At the HSE06 level, Ge7SSe5Te [R3m] shows a calculated minimum vertical band gap of 0.916 eV. Measurements on C10H10Cl2HgN6O2 (P-1) find a volume of 11.54 Å³/atom (298 K, diffraction). At the HSE06+D3(BJ) level, C10H10Cl2HgN6O2 [P-1] shows an atomic volume of 11.2 Å³ per atom.